Simulation summary

| crystal | symmetry | case | lab value | method | remark | mean atomic volume [A^3/atom] |
|---|---|---|---|---|---|---|
| MgHf2C | R3m | - | - | HSE06 | - | 18.3 |
| Li2SnO3 | Cmc2_1 | - | - | PBEsol | - | 11.9 |
| BaNiO2 | Cmcm | +0.8% biaxial strain in the (100) plane | unstrained BaNiO2 (Cmcm): volume = 15.58 Å³/atom (diffraction) | rigid-ion Morse (force field) | doubtful: it relaxed to a cell whose proportions differ from the given one's by over 8% | 17.4 |
| MoW3S7Te | P3m1 | - | - | SCAN+rVV10 | - | 18.8 |
| TaPb2 | P6_222 | - | - | HSE06 | - | 22.7 |
| NbAu2 | P6/mmm | (11-20) biaxial strain, ε = -3% | unstrained NbAu2 (P6/mmm): volume = 16.89 Å³/atom (diffraction) | rev-vdW-DF2 | - | 16.7 |
| BaAg2TlSe4 | I-42m | - | - | MS0 | - | 27.8 |
| LaFe4Al8 | I4/mmm | ferromagnetic | - | r²SCAN | - | 15.2 |
| AlSiTe3 | C2/m | - | - | r2SCAN+D3(BJ) | - | 29.1 |
| PdSn3 | Pmmn | - | PdSn3 (Cmce): volume = 22.45 Å³/atom (diffraction) | PBEsol | - | 22.8 |
| AlIn2Se3 | P1 | - | - | rev-vdW-DF2 | - | 28.2 |
| FeMoSe4 | P2/c | - | - | PET-OMat-S (machine-learned potential) | - | 18.5 |
| La4ZnAg2Ga | R-3m | - | - | PBEsol | - | 26.0 |
| AgPO3 | R-3 | - | AgPO3 (P21/c): volume = 13.24 Å³/atom (293 K, diffraction) | LDA | - | 10.2 |
| Cs2CdZnF6 | Fm-3m | - | - | PET-MAD-S 1.6 (machine-learned potential) | - | 16.3 |
| BaSrTi2O6 | P4/mmm | (001) biaxial strain, ε = -0.8% | - | PBEsol | - | 12.0 |
| CdHg2ZnO4 | Cmmm | - | - | r²SCAN | - | 13.3 |
| TaO2 | Fmm2 | - | TaO2 (I41/a): volume = 11.31 Å³/atom (diffraction) | r2SCAN+D3(BJ) | - | 12.5 |
| BaCu3O4 | Cmmm | +0.75% [001] uniaxial strain | unstrained BaCu3O4 (Cmmm): volume = 14.80 Å³/atom (diffraction) | r²SCAN | - | 15.0 |
| Sr2Pt4SnGeSi2 | P-4m2 | at 8 GPa | - | PET-MAD-S 1.6 (machine-learned potential) | - | 18.6 |
| ZrPt6Al | P4/mmm | - | - | PBEsol | - | 15.3 |
| Xe | P6_3/mmc | at p = 4 GPa | - | PBEsol+D3 | - | 40.0 |
| Cs2N3Cl | P4/mbm | - | - | r²SCAN | - | 26.2 |
| Hf3Te2 | I4/mmm | - | - | rVV10 | - | 25.5 |